Calculated properties

When InGa2AlSe6 (space group Cm) is calculated with MACE-MPA-0+D3(BJ) (machine-learned potential) (remark: doubtful: it relaxed to a cell whose proportions differ from the given one's by over 8%), the average volume per atom is 23.5 Å³ per atom.

We ran GGA-PBEsol on AuCu6 (space group R-3m) (-1% uniaxial strain parallel to [0001]) and found that its average volume per atom is 12.3 Å³ per atom.

We ran revTPSS on palladium ditelluride (space group Pa-3) and found that its average volume per atom is 23.8 Å³ per atom. In experiments on PdTe2 (P-3m1), the volume is 23.90 Å³/atom (113 K, diffraction).

When GeSiO4 (space group Cmmm) (under an applied pressure of 3 GPa) is calculated with rigid-ion Morse (force field), the average volume per atom is 8.8 Å³ per atom.

We ran CHGNet 0.3.0 (machine-learned potential) on Sn3Ge3As8 (space group R-3m) (under an applied pressure of 1 GPa) and found that its average volume per atom is 25.0 Å³ per atom.

When Mg2Zn3O5 (space group Immm) (at 4 GPa) is calculated with PET-OMat-S (machine-learned potential), the average volume per atom is 10.7 Å³ per atom.

When Na3FeO4 (space group Pmn21) (-0.8% biaxial strain in the (001) plane) is calculated with MACE-MPA-0 (machine-learned potential), the average volume per atom is 13.2 Å³ per atom.

We ran GFN1-xTB (tight binding) on Mo3ReS8 (space group P-6m2) (remark: doubtful: it relaxed to a cell whose proportions differ from the given one's by over 8%) and found that its average volume per atom is 17.8 Å³ per atom.

We ran MACE-MPA-0 (machine-learned potential) on cubic sodium tetraselenoantimonate ((001) biaxial strain, ε = +1%) and found that its average volume per atom is 27.6 Å³ per atom. When unstrained Na3SbSe4 (I-43m) is measured, the volume is 26.38 Å³/atom (diffraction).

When Li3Cu (space group Pm-3m) is calculated with GGA-PBEsol, the average volume per atom is 14.8 Å³ per atom.

We ran PBE+D3(BJ) on W2Re2S5Se3 (space group P3m1) and found that its average volume per atom is 17.9 Å³ per atom.

We ran GGA-PBE on elemental tantalum (space group Fm-3m) and found that its average volume per atom is 18.8 Å³ per atom. In the lab, Ta (P-421m) shows a volume of 18.41 Å³/atom (diffraction).

We ran SevenNet-l3i5 (machine-learned potential) on YPb2NbO6 (space group P4/mmm) and found that its average volume per atom is 15.3 Å³ per atom.

When Ba2TiSnO6 (space group P4/mmm) (+0.75% uniaxial strain parallel to [100]) is calculated with GGA-PBEsol, the average volume per atom is 13.4 Å³ per atom.

We ran revTPSS on SrTiN2 (space group P4/nmm) and found that its average volume per atom is 14.6 Å³ per atom.

When Ga4Te3S (space group Cmmm) is calculated with PET-OMAD-S (machine-learned potential), the average volume per atom is 25.0 Å³ per atom.

When W3MoGeSi7 (space group Cm) ((001) biaxial strain, ε = -1.2%) is calculated with GGA-PBEsol, the average volume per atom is 13.3 Å³ per atom.

When Sr2Pt5Cd5 (space group P-6m2) is calculated with GGA-PBE, the average volume per atom is 21.6 Å³ per atom.

When Li4SiGeO6 (space group Cm) (-2.4% uniaxial strain along [001]) is calculated with PET-OMat-S (machine-learned potential), the average volume per atom is 10.4 Å³ per atom.

We ran GGA-PBEsol on Hf2CN (space group P4/mmm) and found that its average volume per atom is 11.8 Å³ per atom.

We ran GGA-PBEsol on AlW (space group Cmmm) and found that its average volume per atom is 15.1 Å³ per atom.

We ran optB88-vdW on W3NbSe2Te6 (space group Pm) and found that its average volume per atom is 26.5 Å³ per atom.

When AgAlSeS (space group I2_12_12_1) is calculated with GGA-PBEsol, the average volume per atom is 22.3 Å³ per atom.

When SnSi3C4 (space group P3m1) is calculated with GGA-PBEsol, the average volume per atom is 11.7 Å³ per atom.

We ran GGA-PBE on TaNb3As2P2 (space group Cm) and found that its average volume per atom is 16.9 Å³ per atom.

When Cd2Zn3S3Se2 (space group R3m) (-0.8% biaxial strain in the (0001) plane) is calculated with Stillinger-Weber (force field), the average volume per atom is 22.8 Å³ per atom.

We ran GGA-PBE on WMoO6 (space group P2_1/m) ((001) biaxial strain, ε = +2%) and found that its average volume per atom is 14.8 Å³ per atom.

When Pb2HfTiO6 (space group Pmm2) ((001) biaxial strain, ε = -3%) is calculated with SevenNet-l3i5 (machine-learned potential), the average volume per atom is 14.4 Å³ per atom.

We ran SevenNet-l3i5 (machine-learned potential) on Cu2AgSn (space group Fm-3m) and found that its average volume per atom is 16.2 Å³ per atom.

When GeTeSe4 (space group Cmmm) (at 3 GPa) is calculated with PET-OMAD-S (machine-learned potential), the average volume per atom is 24.9 Å³ per atom.

We ran PET-OMat-S+D3(BJ) (machine-learned potential) on Sc3InN4 (space group P2_1/m) and found that its average volume per atom is 11.6 Å³ per atom.

We ran GGA-PBE on ε-Au3In and found that its average volume per atom is 19.3 Å³ per atom. When it is measured, the volume is 17.98 Å³/atom (diffraction).